Computed values

formula & space group & system & experiment & functional & remark & result \\
\hline
PtS$_{4}$Sn & - & ultrathin sheet, +1% uniaxial strain along a shortest lattice vector & - & PET-OMAD-S (machine-learned potential) & - & strain energy per atom 0.804 meV/atom; in-plane uniaxial stress (+ tensile, − compressive) 0.691 N/m \\
Ca3Ag3PAs2 & P-6 & +2.4% biaxial strain in the (0001) plane & - & AM05 & - & computed band-gap energy 0.0 eV \\
AlGaP$_{2}$ & No. 115 & at 4.5 GPa & - & r²SCAN & - & lowest Γ-point phonon frequency excluding acoustic modes (imaginary reported as negative) 123.6 cm^-1 \\
AsAuClSb & No. 156 & at 2 GPa & - & rSCAN & - & average DOS within approximately ±0.4 eV of the Fermi level 0.413 states/eV per atom \\
Sc2InAlO6 & Cm & on the lattice of Sc2GaAlO6 & - & GGA-PBEsol & - & computed minimum direct energy gap 2.979 eV \\
Mo$_{2}$NbSe$_{8}$Ta & - & ultrathin sheet, -0.75% uniaxial strain in its plane, at right angles to a shortest lattice vector & - & GGA-PBE & - & lattice constant a 6.821 Å; lattice parameter b 11.72 Å; mean distance to the closest neighbouring atom 2.564 Å; thickness t measured between outermost atomic centres 3.372 Å; shortest bond length from Se to its first coordination sphere 2.557 Å; longest Se–X distance (X = first-shell neighbor) 2.604 Å \\
Cr3PtSeTe3 & P3m1 & - & - & SevenNet-0 (machine-learned potential) & without LO-TO splitting & maximum zone-center phonon frequency (no LO-TO splitting) 189 cm^-1 \\
Cd$_{2}$F$_{10}$FeMn & No. 14 & - & - & r²SCAN & - & computed gap between occupied and unoccupied bands at the sampled k-points (may overestimate the band gap, reported as 0 below 0.1 eV) 1.39 eV \\
MoNTa & No. 119 & - & - & PET-OMAD-S (machine-learned potential) & - & polycrystalline shear modulus in the Voigt-Reuss-Hill approximation 141.5 GPa; isotropic Young's modulus in the Voigt–Reuss–Hill (VRH) scheme 362.4 GPa; elastic tensor component C$_{11}$ 533.5 GPa; elastic tensor component C$_{12}$ 103.5 GPa; elastic tensor component C$_{13}$ 196.5 GPa; elastic tensor component C$_{33}$ 418.1 GPa \\
epsilon-InSe & No. 187 & - & - & CHGNet 0.3.0+D3(BJ) (machine-learned potential) & - & volume per atom 29 Å³ per atom \\
InAlO3 & Pm-3m & - & - & GGA-PBE & - & heat of formation -1.8 eV/atom \\
Pb$_{9}$Si$_{4}$Sn$_{3}$ & No. 156 & - & - & GGA-PBEsol & - & volume per atom 34 Å³ per atom \\
cubic O$_{2}$Zr & - & - & O2Zr (monoclinic, P21/c): smallest direct gap 5.3 eV (electron energy loss spectroscopy) & HSE03 & - & computed minimum direct energy gap 5.202 eV \\
Ag6InSn & Pmm2 & - & - & r²SCAN & - & lattice constant a 3.019 Å; lattice parameter b 9.503 Å; lattice parameter c 5.344 Å; density 9.537 g/cm3; mean distance to the closest neighbouring atom 2.908 Å; shortest bond length from Ag to its first coordination sphere 2.861 Å \\
OSSn & No. 198 & - & - & optB88-vdW & doubtful & polycrystalline shear modulus in the Voigt-Reuss-Hill approximation 10.27 GPa; isotropic Young's modulus in the Voigt–Reuss–Hill (VRH) scheme 29.68 GPa; elastic tensor component C$_{11}$ 103.5 GPa; elastic tensor component C$_{12}$ 81.32 GPa; elastic tensor component C$_{44}$ 9.76 GPa; ν$_{VRH}$ 0.444 \\
NNbSiV & No. 160 & at 4.5 GPa & - & GGA-PBEsol & - & average DOS within approximately ±0.2 eV of the Fermi level 0.902 states/eV per atom; avg. Fermi velocity v$_{F}$ 3.119 10⁵ m/s \\